## ordered Si<sub>0.3</sub>Ge<sub>0.7</sub> (I-4m2)
HSE06 hybrid DFT results
calculated direct gap E<sub>g</sub>,dir: 0.954 eV

## BaAl<sub>2</sub>HfO<sub>6</sub> (R32)
GW (G0W0@r2SCAN) results
calculated direct gap E<sub>g</sub>,dir: 5.120 eV

## SnZnSSe (P3m1), +3% biaxial strain in the (0001) plane
DD-RSH-CAM results
calculated direct gap E<sub>g</sub>,dir: 1.297 eV

## C7H3F2N (P21/m), at 3 GPa
DFT-LDA results
calculated direct gap E<sub>g</sub>,dir: 3.026 eV

## copper(I) dicyanamide (Cmcm)
r2SCAN meta-GGA results
calculated direct gap E<sub>g</sub>,dir: 2.892 eV

## ordered Sc<sub>0.75</sub>Al<sub>0.25</sub>N (P2/m), biaxially strained by +1.5% in the (100) plane
HSE06 hybrid DFT results
calculated direct gap E<sub>g</sub>,dir: 1.245 eV

## Sr<sub>2</sub>CuO<sub>2</sub>I (R-3m)
evGW0@r2SCAN results
calculated direct gap E<sub>g</sub>,dir: 4.093 eV

## ordered Hf<sub>0.5</sub>Zr<sub>0.5</sub>OSe (Pmm2), P = 10 GPa
vdW-DF-cx results
calculated direct gap E<sub>g</sub>,dir: 0.837 eV

## ordered Cs<sub>2</sub>Rb<sub>0.5</sub>K<sub>0.5</sub>As (P-6m2)
HSE06 hybrid DFT results
calculated direct gap E<sub>g</sub>,dir: 0.707 eV

## Te2I (C2/m), +4.5% shear strain between [001] and [010]
LC-ωPBE results
calculated direct gap E<sub>g</sub>,dir: 5.571 eV

## ordered Ga<sub>0.5</sub>Al<sub>0.5</sub>N (Cm), (001) plane strained biaxially by -2.4%, remaining dimensions unchanged
HSE06@PBE results
calculated direct gap E<sub>g</sub>,dir: 4.656 eV

## tetragonal tungsten trioxide (P4/ncc), +3.6% strain along the [100] axis, no transverse cell relaxation
DFT (PBEsol) results
calculated direct gap E<sub>g</sub>,dir: 0.466 eV
measured: unstrained WO3 (P21/c): smallest direct gap = 3.5 eV (direct optical gap, photoelectrochemical)

## C2H4P4 (Cc)
HSE06+D3 results
calculated direct gap E<sub>g</sub>,dir: 3.113 eV

## double perovskite LiLa<sub>2</sub>NbO<sub>6</sub>
r2SCAN meta-GGA results
calculated direct gap E<sub>g</sub>,dir: 4.030 eV

## BiSe2 (C2/m)
HSE06+D3 results
calculated direct gap E<sub>g</sub>,dir: 1.369 eV

## ordered Ba<sub>0.5</sub>Sr<sub>0.5</sub>Sc<sub>2</sub>O<sub>4</sub> (P-31m)
DD-r2SCANH results
calculated direct gap E<sub>g</sub>,dir: 6.807 eV

## ordered PbSe<sub>0.5</sub>Te<sub>0.5</sub> (Pmn2<sub>1</sub>), lattice fixed to that of Sn<sub>2</sub>SeTe
HSEsol results
calculated direct gap E<sub>g</sub>,dir: 0.456 eV
measured: unstrained PbSe0.5Te0.5 (alloy, Fm-3m): band gap = 0.3 eV (300 K, optical gap)

## HfSn2PtS8 (P3m1), +3.6% biaxial strain in the (0001) plane
B1WC results
calculated direct gap E<sub>g</sub>,dir: 2.155 eV
median energy of optical transitions: 5.323 eV

## ordered Mg<sub>0.5</sub>Zn<sub>0.5</sub>Na<sub>2</sub>SiSe<sub>4</sub> (Amm2), P = 2 GPa
SCAN+rVV10 results
calculated direct gap E<sub>g</sub>,dir: 1.678 eV

## BaSc2Te4O12 (P-1), -3.6% uniaxial strain along [100], other dimensions held
HSE06 hybrid DFT results
calculated direct gap E<sub>g</sub>,dir: 4.843 eV
median energy of optical transitions: 8.893 eV

## ordered ZrNBr<sub>0.5</sub>I<sub>0.5</sub> (Pmm2)
r2SCAN+D3(BJ) results
calculated direct gap E<sub>g</sub>,dir: 1.796 eV

## RbKSrCr2O8 (R3m), +1.5% biaxial strain in the (0001) plane
optB88-vdW results
calculated direct gap E<sub>g</sub>,dir: 3.040 eV

## In3Al2PSb4 (Cm), +4.5% shear strain between [010] and [001]
DD-RSH-CAM results
calculated direct gap E<sub>g</sub>,dir: 0.734 eV

## PbSn4Te5 (C2/m)
GAM results
calculated direct gap E<sub>g</sub>,dir: 0.219 eV

## Mg<sub>7</sub>S<sub>2</sub>Se<sub>2</sub>Te<sub>3</sub> (R3m), (11-20) plane strained biaxially by -2.25%, remaining dimensions unchanged
HSE06 hybrid DFT results
calculated direct gap E<sub>g</sub>,dir: 2.388 eV
E(ε) − E(0): 9.771 meV/atom
average in-plane normal stress (+ tensile, − compressive): -2.549 GPa

## C6H14P4O4Te2 (P-1)
rVV10 results
calculated direct gap E<sub>g</sub>,dir: 0.640 eV

## ordered LaTa<sub>0.5</sub>Nb<sub>0.5</sub>O<sub>4</sub> (P2), [100]–[010] shear strain: +1.5%
r2SCAN meta-GGA results
calculated direct gap E<sub>g</sub>,dir: 4.164 eV

## Cd3ZnSe4 (P-43m), on the lattice of Cd3ZnS4
HSE06 hybrid DFT results
calculated direct gap E<sub>g</sub>,dir: 2.128 eV
m<sub>h</sub>* (harmonic average over directions): 0.286 mₑ

## α-tetrathiafulvalene (C<sub>6</sub>H<sub>4</sub>S<sub>4</sub>)
CAM-B3LYP results
calculated direct gap E<sub>g</sub>,dir: 5.169 eV

## CuInTe2 (Pmn21), +3% biaxial strain in the (001) plane, other dimensions held
HSE06 hybrid DFT results
calculated direct gap E<sub>g</sub>,dir: 0.343 eV
E(ε) − E(0): 15.09 meV/atom
average in-plane normal stress (+ tensile, − compressive): 2.434 GPa
measured: unstrained CuInTe2 (I-42d): band gap = 0.95 eV

## Tl2VSCl5 (I4mm), +3% biaxial strain in the (001) plane, other dimensions held
HSE12 results
calculated direct gap E<sub>g</sub>,dir: 2.556 eV

## scheelite lutetium niobate (I4<sub>1</sub>/a)
HSE06 hybrid DFT results
calculated direct gap E<sub>g</sub>,dir: 5.583 eV
m<sub>h</sub>* (harmonic average over directions): 2.035 mₑ